Q: What does r2SCAN+D3(BJ) give for a sheet of Hf3S2Se2Te2 (C2/m) (2 layers) (remark: doubtful: the gap is so narrow that the bands may be crossed or inverted)?
A: The computed E_g (direct) is 0.088 eV.

Q: What does HSE03 give for the (10-10) surface of Pb3STe2 (P-3m1) (7.8 Å film)?
A: The computed E_g (direct) is 0.971 eV.

Task: estimate the PBE0@PBE result for ordered Mg₀.₅Zn₀.₅F₂ (Cmmm, No. 65).
Answer: computed E_g (direct) 8.255 eV

Q: What does HSE06@PBE give for the (010) face of LaSeBr (Pnma, No. 62) (9.0 Å slab)?
A: The computed E_g (direct) is 3.401 eV.

Q: What does AM05 give for wurtzite CdTe?
A: The computed E_g (direct) is 0.660 eV.
When CdTe (P63mc) is measured, the band gap is 1.47 eV (film, UV-Vis absorption).

Q: What does HSE06@PBE give for the (112̄0) face of InGaAlP₃ (P3m1, No. 156) (7.9 Å slab)?
A: The computed E_g (direct) is 2.295 eV.

Q: What does HSE06@PBE give for a sheet of B4N3P (R-3m) (3 layers)?
A: The computed E_g (direct) is 4.185 eV.

Q: What does LDA give for ordered Sb₂S₀.₅Se₁.₅Te (Cm, No. 8)?
A: The computed E_g (direct) is 0.529 eV.

Q: What does HSE06@PBE give for ordered InTe₀.₅Se₀.₂₅S₀.₂₅ (Cm, No. 8) (remark: doubtful: a single step from semilocal orbitals may not be sound here)?
A: The computed E_g (direct) is 0.584 eV.

Q: What does PBE+D3(BJ) give for a two-dimensional structure of ordered InOCl₀.₅Br₀.₅ (Pmm2, No. 25) (2 ML)?
A: The computed E_g (direct) is 2.192 eV.

Task: estimate the PBE0@PBE result for AgAsO₂ (C2, No. 5).
Answer: computed E_g (direct) 4.613 eV

Task: estimate the HSE06 result for the (110) face of YSc₂N₃ (I4/mmm, No. 139) (9.3 Å slab).
Answer: computed E_g (direct) 0.999 eV

Task: estimate the PBEsol result for the (100) face of ordered ZnS₀.₆Te₀.₄ (C2, No. 5) (8.9 Å slab).
Answer: computed E_g (direct) 1.317 eV

Q: What does optB88-vdW give for In3GaTeSe3 (Cm)?
A: The computed E_g (direct) is 0.272 eV.

Task: estimate the HSE06 result for the (112̄0) face of CuPt-ordered Ga₀.₅Al₀.₅As (R3m, No. 160) (6.1 Å slab).
Answer: computed E_g (direct) 1.104 eV

Task: estimate the HSE06@PBE result for a (010) film of Hg2ZnTe3 (about 13 Å thick ({110} on the underlying cubic axes)).
Answer: computed E_g (direct) 1.417 eV